DFT results

According to HSE06, Mn3Zn2Al in Cmmm (remark: without LO-TO splitting) has a top zone-centre optical mode of 286 1/cm.

According to MACE-MPA-0 (machine-learned potential), HfTaAg in P4/nmm (remark: without LO-TO splitting) has a top zone-centre optical mode of 130 1/cm.

At the PBEsol level, Sr3PbSe4 in P4/mmm (-1% biaxial strain in the (001) plane) (remark: without LO-TO splitting) shows a top zone-centre optical mode of 155 1/cm.

At the r2SCAN level, L12 VRh3 (+0.75% uniaxial strain along [111]) (remark: without LO-TO splitting) shows a top zone-centre optical mode of 236 1/cm.

At the PET-OMAD-S (machine-learned potential) level, W2TaAl in P4_2/mmc (remark: without LO-TO splitting) shows a top zone-centre optical mode of 338 1/cm.

According to PBEsol, manganese hexafluorozirconate in Fm-3m (on the lattice of MnTiF6) (remark: without LO-TO splitting) has a top zone-centre optical mode of 731 1/cm.

According to HSE06+D3(BJ), ordered In0.5Ga0.5S in R3m (+1% uniaxial strain along [0001], other dimensions held) (remark: without LO-TO splitting) has a top zone-centre optical mode of 350 1/cm.

According to MACE-MPA-0 (machine-learned potential), BiNbO4 in C2/c (-2% biaxial strain in the (001) plane) (remark: without LO-TO splitting) has a top zone-centre optical mode of 715 1/cm. As measured, unstrained BiNbO4 (Pnna) has a highest zone-centre phonon of 894 cm⁻¹ (powder, Raman scattering at room temperature).

At the SOGGA11 level, Sn2GeSe3 in P3m1 (+0.8% biaxial strain in the (11-20) plane) (remark: doubtful: differences from other cells or methods may come from unequal k-meshes, smearings or other settings; without LO-TO splitting) shows a top zone-centre optical mode of 182 1/cm.

According to MACE-MPA-0 (machine-learned potential), AlInGa2S4Se2 in P1 (+2.4% uniaxial strain along [010], other dimensions held) (remark: without LO-TO splitting) has a top zone-centre optical mode of 395 1/cm.

At the r2SCAN level, SnPb2CGe2 in I-4m2 (+5.4% shear strain between [001] and [110]) (remark: without LO-TO splitting) shows a top zone-centre optical mode of 416 1/cm.

According to HSE06, ordered Sr0.5Ca0.5Cu in Fm-3m (remark: without LO-TO splitting) has a top zone-centre optical mode of 166 1/cm.

At the GFN1-xTB (tight binding) level, rocksalt titanium nitride in Fm-3m (+2% biaxial strain in the (111) plane) (remark: without LO-TO splitting) shows a top zone-centre optical mode of 270 1/cm.

According to r2SCAN, HP-Bi2O3 in P31c (+1.6% biaxial strain in the (0001) plane, other dimensions held) (remark: without LO-TO splitting) has a top zone-centre optical mode of 563 1/cm.

At the PET-MAD-S 1.6 (machine-learned potential) level, Na2AlI3 in Immm (remark: without LO-TO splitting) shows a top zone-centre optical mode of 144 1/cm.

At the PET-OMAD-S+D3(BJ) (machine-learned potential) level, HgHI in P1 (remark: without LO-TO splitting) shows a top zone-centre optical mode of 3977 1/cm.

According to PET-OMAD-S (machine-learned potential), Hf2TiC3 in I4/mmm (remark: without LO-TO splitting) has a top zone-centre optical mode of 705 1/cm.

At the r2SCAN level, RuCo3 in R-3m (remark: without LO-TO splitting) shows a top zone-centre optical mode of 273 1/cm.

According to PET-OMAD-S (machine-learned potential), In4AlP4As in Imm2 (+3% biaxial strain in the (010) plane, other dimensions held) (remark: without LO-TO splitting) has a top zone-centre optical mode of 366 1/cm.

At the HSE06 level, CrAs2 in P-6m2 (remark: without LO-TO splitting) shows a top zone-centre optical mode of 373 1/cm.

According to PET-OMAD-S (machine-learned potential), Nb4Mo in I4/m (+1% biaxial strain in the (001) plane) (remark: without LO-TO splitting) has a top zone-centre optical mode of 209 1/cm.

At the PBEsol level, V2Nb3N5 in P-6m2 (remark: without LO-TO splitting) shows a top zone-centre optical mode of 643 1/cm.

At the r2SCAN level, Hf4NiAl in I422 (remark: without LO-TO splitting) shows a top zone-centre optical mode of 337 1/cm.

At the r2SCAN level, Ba2MgCdZn2Se6 in C2/m (+1.6% biaxial strain in the (010) plane) (remark: without LO-TO splitting) shows a top zone-centre optical mode of 235 1/cm.

At the r2SCAN level, Fr2Tl2I3Br in Pm (+2% uniaxial strain along [001], other dimensions held) (remark: without LO-TO splitting) shows a top zone-centre optical mode of 71 1/cm.

At the r2SCAN level, Si in Ia-3 (at 6 GPa) (remark: doubtful: differences from other cells or methods may come from unequal k-meshes, smearings or other settings; without LO-TO splitting) shows a top zone-centre optical mode of 493 1/cm. Experiment gives Si (diamond, Fd-3m) at ambient pressure a highest zone-centre phonon of 15.56 THz (Raman spectroscopy).

According to r2SCAN, Sr2Pb4Sb3As in Cm (remark: without LO-TO splitting) has a top zone-centre optical mode of 153 1/cm.

According to r2SCAN, Co2PdSn4 in R-3m (remark: without LO-TO splitting) has a top zone-centre optical mode of 213 1/cm.

At the r2SCAN level, CaYIr4 in F-43m (remark: without LO-TO splitting) shows a top zone-centre optical mode of 227 1/cm.

According to MACE-MPA-0 (machine-learned potential), Rb2CaThTe4 in P2/m (remark: without LO-TO splitting) has a top zone-centre optical mode of 168 1/cm.

At the PET-OMat-S (machine-learned potential) level, TaNbFe in Imma (remark: without LO-TO splitting) shows a top zone-centre optical mode of 347 1/cm.

According to PET-OMat-S (machine-learned potential), Sn5C in P3m1 (remark: without LO-TO splitting) has a top zone-centre optical mode of 481 1/cm.